Computed values

GeAs4S7 (space group P-3m1)
functional: r2SCAN+rVV10
hole effective mass (harmonic mean over directions): 0.496 mₑ

Mn3AsCl2Br (space group Pm), -0.5% biaxial strain in the (010) plane
functional: r²SCAN
average DOS within approximately ±0.2 eV of the Fermi level: 0.501 states/eV per atom
near-EF spin polarization: -80.89 %
largest atomic spin magnetic moment: 4.456 μ_B

Zn2HgTe3 (space group P1)
functional: Stillinger-Weber (force field)
bulk modulus: 62 GPa

Sn2NiF6 (space group P-3), spins ferromagnetic
functional: HSE06
theoretical bandgap: 4.58 eV

RuCo2Ni (space group Cm)
functional: PBEsol+DMFT
largest local d moment surviving at long times in the paramagnet: 0.603 μ_B
largest instantaneous d-electron local moment: 1.588 μ_B
m*/m_band: 1.839

TaCoNiGa (space group F-43m)
functional: PET-OMat-S (machine-learned potential)
lowest optical phonon frequency at Γ (imaginary shown as negative): 123.4 1/cm

Hf2SnS5Se (space group P3m1), -3% biaxial strain in the (0001) plane
functional: r2SCANh
theoretical bandgap: 0.92 eV

CaAu4Bi2 (space group R-3m)
functional: PBEsol
average DOS within approximately ±0.2 eV of the Fermi level: 0.367 states/eV per atom

CsK2AsO4 (space group I-42m), -1% uniaxial strain along [110]
functional: r²SCAN
remark: doubtful
hole effective mass (harmonic mean over directions): 3.507 mₑ

MnIrO4 (space group P2/m)
functional: r2SCAN+rVV10
remark: doubtful
magnetization M: 0.33 μ_B/atom

Ti3Te (space group Pm-3n), +1% uniaxial strain along [001]
functional: WC
average DOS within approximately ±0.2 eV of the Fermi level: 1.534 states/eV per atom

Sr2Ni2SnSi3 (space group Cm), +1.5% uniaxial strain along [100], other dimensions held
functional: MACE-MPA-0 (machine-learned potential)
total energy per atom referenced to zero strain: 1.610 meV per atom
uniaxial tensile stress (negative in compression): 1.676 GPa

Cd4ZnSTeSe3 (space group C2), +2.4% uniaxial strain along [010]
functional: Stillinger-Weber (force field)
volume per atom: 27.5 Å3/atom

Fe13Ge3 (space group Pm-3m), -0.75% biaxial strain in the (001) plane
functional: HSE06
theoretical bandgap: 0.00 eV

CuNi2Sn (space group P4/mmm)
functional: PBEsol
average DOS within approximately ±0.2 eV of the Fermi level: 0.550 states/eV per atom
⟨vF⟩: 4.729 10⁵ m/s

SiSe2 (space group P-3m1), -2% uniaxial strain along [11-20]
functional: HSE06+D3
a-axis lattice constant: 3.452 angstrom
length of lattice vector c: 6.273 angstrom
density: 4.832 g/cm³
mean NN distance: 2.425 angstrom
shortest Se nearest-neighbour distance: 2.425 angstrom
first-shell Se bond distance (max.): 2.456 angstrom
measured: unstrained SiSe2 (phase not stated): density 3.665 g/cm³

Pb4AgAuO6 (space group Cmcm), at 20 GPa
functional: r²SCAN
hole effective mass (harmonic mean over directions): 0.500 mₑ

C6H17SbN2O5 (space group P-1)
functional: ωB97X
theoretical lowest direct bandgap: 9.112 eV

Nb2MoO8 (space group Cmm2), on the lattice of V2MoO8
functional: v2-sregTM
hole effective mass (harmonic mean over directions): 2.197 mₑ
median ħω of optical transitions: 6.231 eV

Ir3Ag2Cu2 (space group I4mm)
functional: LDA
remark: doubtful: it includes the strain energy of another functional's geometry
E_f: 0.24 eV atom⁻¹

Bi2GaSbTe6 (space group Cm)
functional: HSE06
electron effective mass: 0.22 mₑ

C6H4BBrO2 (space group C2/c), -2.25% biaxial strain in the (001) plane
functional: DD-r2SCANH
theoretical lowest direct bandgap: 6.454 eV

ZrNbCAs (space group P-3m1), +1.2% biaxial strain in the (10-10) plane
functional: r²SCAN
volume per atom: 15.6 Å3/atom

NbTa4PtAl2 (space group Pm)
functional: PET-OMAD-S (machine-learned potential)
remark: without LO-TO splitting
ω_max(Γ): 328 1/cm

NaScAs2O7 (space group C2)
functional: PBE0-1/3
theoretical bandgap: 7.45 eV

Ti2MoGe6 (space group C222), +0.5% biaxial strain in the (001) plane
functional: r²SCAN
average DOS within approximately ±0.2 eV of the Fermi level: 0.311 states/eV per atom
total energy per atom referenced to zero strain: 0.773 meV per atom
direction-averaged in-plane stress σip (positive for tension): 1.542 GPa

LaYSbBi (space group R3m)
functional: PET-OMAD-S (machine-learned potential)
bulk modulus: 52 GPa

alpha-GeSe (space group Pnma), +0.75% uniaxial strain along [010]
functional: DD-RSH-CAM
theoretical lowest direct bandgap: 1.353 eV
measured: unstrained GeSe (Pnma): smallest direct gap 1.15 eV (single crystal, room-temperature absorption)

Fe2NiPd (space group P4/mmm)
functional: EAM (force field)
remark: without LO-TO splitting
ω_max(Γ): 257 1/cm

Co2AgSi4 (space group R-3m)
functional: OFR2
theoretical bandgap: 0.00 eV

FrCsMnF5 (space group Pmmm)
functional: HSE06
density: 4.566 g/cm³
mean NN distance: 2.227 angstrom
a-axis lattice constant: 4.289 angstrom
b lattice parameter: 6.458 angstrom
length of lattice vector c: 6.642 angstrom
mean distance between the cesium site and the 10 closest atoms: 3.174 angstrom

LaBaO2Br (space group I4mm)
functional: r²SCAN
volume per atom: 24.1 Å3/atom